formula & space group & case & theory & remark & result & measured \\
\hline
CoZn2 & P-3m1 & - & DFT-r2SCAN & - & volume 12.8 A^3/atom & - \\
NiPd3GeSb3 & Pm, monoclinic & - & DFT-r2SCAN & - & net magnetic moment μ 0.00 μ_B/atom & - \\
(10-12)-oriented ScMo3N6 surface & P6322, hexagonal & - & DFT-r2SCAN & - & electron work function 5.20 eV & - \\
AgSbO3 & C2/m, monoclinic & - & SCAN & - & volume 14.2 A^3/atom & AgSbO3 (Fd-3m): volume 13.44 Å³/atom (298 K, diffraction) \\
Sr2CrRuO8 & I-4m2, tetragonal & - & DFT-r2SCAN & - & compression modulus 66 GPa & - \\
LaCuTeSe & P3m1 & - & DD-RSH-CAM with spin-orbit coupling & - & calculated DD-RSH-CAM minimum direct gap minus fundamental gap 0.75 eV & - \\
kawazulite (Bi2Te2Se) & - & - & rev-vdW-DF2 & - & density 7.59 g/cc; formation energy ΔEcp relative to the most competing phases -10 meV per atom & density 8.08 g/cm³ (kawazulite, calculated from X-ray cell) \\
Sr3IrO6 & R-3, rhombohedral & - & r2SCAN+rVV10 & - & density 6.25 g/cc; formation energy ΔEcp relative to the most competing phases 34 meV per atom; atomization energy per atom 5.38 eV per atom & - \\
Mg3WN4 & P-43m, cubic & - & r2SCAN+rVV10 & - & E_f -1.05 eV per atom & - \\
BaCuAl4Si2 & R-3m & - & DFT-r2SCAN & - & net magnetic moment μ 0.00 μ_B/atom & - \\
Zr2In & P63/mmc & - & DFT-r2SCAN & - & density 7.35 g/cc; formation energy ΔEcp relative to the most competing phases 9 meV per atom; atomization energy per atom 4.93 eV per atom; electronic DOS g(EF) 1.07 per eV per atom & - \\
(0001)-oriented AgAu3Bi2 surface & R-3m, rhombohedral & - & r2SCAN+rVV10 & - & surface energy 0.91 J m-2 & - \\
Fe2CoGa & F-43m & (110) surface & RPBE & - & E_ads(C) from RPBE 1.30 eV; E_ads(O) from RPBE -0.44 eV; RPBE adsorption energy difference E_ads(C) − E_ads(O) 1.74 eV & - \\
Cu3Bi2S2 & I213, cubic & - & r2SCAN+rVV10 & - & E_f 0.03 eV per atom & - \\
YVO4 & I41/amd & - & PBE0 & - & net magnetic moment μ 0.00 μ_B/atom & - \\
B2AsP & I-42d, tetragonal & - & DFT-HSE06 & - & calculated smallest direct band-gap energy Eg,dir 2.05 eV & - \\
RbTa7Mo2N10 & P-6m2 & (0001) surface & RPBE & - & H2O adsorption energy (RPBE) -0.79 eV & - \\
Tl2Pb2S3 & R-3m, rhombohedral & - & r2SCAN+rVV10 & - & net magnetic moment μ 0.00 μ_B/atom & - \\
K2Pb2O3 & I213, cubic & - & DFT-r2SCAN & - & magnitude of the exchange splitting of the conduction band edge 0.00 eV; splitting between the lowest and next conduction bands at the conduction band minimum 0.54 eV; smallest separation ΔE_min to the next band for near-edge hole states 1.44 eV; minimum eigenvalue of the hole effective-mass tensor 0.34 m0; hole effective mass in the heaviest direction 0.34 m0; depth of the highest opposite-spin valence state below the valence band maximum 0.00 eV & - \\
Te24O49 & P1, triclinic & - & r2SCAN+rVV10 & - & volume 15.2 A^3/atom & - \\
HoIrSb & P-62m & - & DFT-r2SCAN & - & volume 20.8 A^3/atom & - \\
Pt3Cu5 & P63/mmc, hexagonal & - & DFT-r2SCAN & - & density 14.24 g/cc; formation energy ΔEcp relative to the most competing phases 40 meV per atom; atomization energy per atom 4.69 eV per atom; electronic DOS g(EF) 0.45 per eV per atom & - \\
LaNi2As2 & I4/mmm, tetragonal & - & DFT-r2SCAN & - & shear modulus G 41 GPa & - \\
(110)-oriented Tm2Hf2O7 surface & Ama2, orthorhombic & against: InP & band alignment (HSE06, as a correction to r2SCAN) & 4f levels left out & conduction-band discontinuity ΔEC with respect to InP (HSE06 hybrid functional) 2.11 eV; HSE06 valence band offset (hole barrier) from InP 1.88 eV; HSE06 barrier min(Φe, Φh) for injection from InP at the most stable surface 1.88 eV & - \\
CaMgAlPN4 & Pc, monoclinic & - & DFT-r2SCAN & - & ε∞ (r2SCAN) 4.28 & - \\
Ca3Ga & Cmcm, orthorhombic & - & DFT-r2SCAN & - & net magnetic moment μ 0.06 μ_B/atom & - \\
ScIrAl4GeSi & R3m & - & DFT-r2SCAN & - & density 5.09 g/cc; formation energy ΔEcp relative to the most competing phases 29 meV per atom; atomization energy per atom 4.85 eV per atom; electronic DOS g(EF) 0.27 per eV per atom & - \\
LiZn3S3Cl & Pmn21, orthorhombic & - & r2SCAN+rVV10 & - & volume 19.6 A^3/atom & - \\
Mn2Al5 & Cmcm, orthorhombic & - & DFT-r2SCAN & - & volume 14.7 A^3/atom & - \\
HgCdBe3Se5 & P21, monoclinic & - & r2SCAN+rVV10 & - & density 5.82 g/cc; formation energy ΔEcp relative to the most competing phases 36 meV per atom; atomization energy per atom 3.44 eV per atom & - \\
Sr4AgO6 & C2/c & - & DFT-r2SCAN & - & volume 15.2 A^3/atom & - \\
Mg4HfTi3N8 & C2/m, monoclinic & - & r2SCAN+rVV10 & - & compression modulus 214 GPa & - \\